Simulation summary

[HSE06+D3] C10H12As2O4 (P-1): mean atomic volume = 11 Å3/atom
[r2SCAN+D3(BJ)-ATM] C4H5IN2O (P-1): mean atomic volume = 12 Å3/atom; vs observed: volume = 12.42 Å³/atom (296 K, diffraction)
[PBEsol] Ga2SiO (I-42d): mean atomic volume = 16 Å3/atom
[r2SCAN] SrHg2InBi (C2/m), +1% biaxial strain in the (010) plane: mean atomic volume = 30 Å3/atom
[r2SCAN+D3(BJ)] AuSnSb (gold tin antimonide) (F-43m): mean atomic volume = 26 Å3/atom
[PBEsol] Au6In2Sb (gold indium antimonide) (C2/m): mean atomic volume = 19 Å3/atom
[PBEsol] AuCuIn2Bi4 intermetallic (P3m1): mean atomic volume = 27 Å3/atom
[vdW-DF] AgTi7 intermetallic (Fm-3m): mean atomic volume = 18 Å3/atom
[r2SCAN] Mo5Sb4 (molybdenum antimonide) (I4/m): mean atomic volume = 20 Å3/atom
[rev-vdW-DF2] NbPt3S4Se4 (P3m1), at 1 GPa: mean atomic volume = 20 Å3/atom
[MACE-MPA-0 (machine-learned potential)] CoPd2 intermetallic (Cmcm): mean atomic volume = 14 Å3/atom
[HSE06] FeBi2F8 (iron bismuth fluoride) (C2/m), under biaxial strain of +1.5% in the (001) plane: mean atomic volume = 15 Å3/atom
[PET-OMat-S (machine-learned potential)] Ru8Ag intermetallic (I4/mmm): mean atomic volume = 15 Å3/atom
[GFN1-xTB (tight binding)] Pb3CdSe2Te2 (R-3m), +0.75% biaxial strain in the (11-20) plane: mean atomic volume = 28 Å3/atom
[PET-MAD-S 1.6 (machine-learned potential)] Ag2Mo2O7 (silver molybdenum oxide) (P-1), under biaxial strain of -1% in the (100) plane: mean atomic volume = 13 Å3/atom; vs observed: unstrained Ag2Mo2O7 (P-1): volume = 13.37 Å³/atom (diffraction)
[r2SCAN] CuPtCo2O4 (copper platinum cobalt oxide) (P2/c), pressurized to 4 GPa: mean atomic volume = 10 Å3/atom
[r2SCAN] Cd2Hg2STe3 (P3m1): mean atomic volume = 33 Å3/atom
[BEEF-vdW] Sr4Zn intermetallic (I4/mmm), under biaxial strain of +1.2% in the (100) plane: mean atomic volume = 46 Å3/atom
[r2SCAN] LaTaSbO6 (P312): mean atomic volume = 15 Å3/atom
[r2SCAN] BaSrCu2Si2 (barium strontium copper silicide) (P-6m2): mean atomic volume = 24 Å3/atom
[PBEsol] Ti3NbCN3 (Amm2): mean atomic volume = 10 Å3/atom
[r2SCAN] IrPd intermetallic (I41/amd): mean atomic volume = 14 Å3/atom
[GFN1-xTB (tight binding)] Pb5HgSe6 (lead mercury selenide) (C2/m), under biaxial strain of -1.5% in the (001) plane: mean atomic volume = 25 Å3/atom
[PET-MAD-S 1.6 (machine-learned potential)] In5GaAlN7 (indium gallium aluminum nitride) (R3m), -1% axial strain in the [0001] direction: mean atomic volume = 11 Å3/atom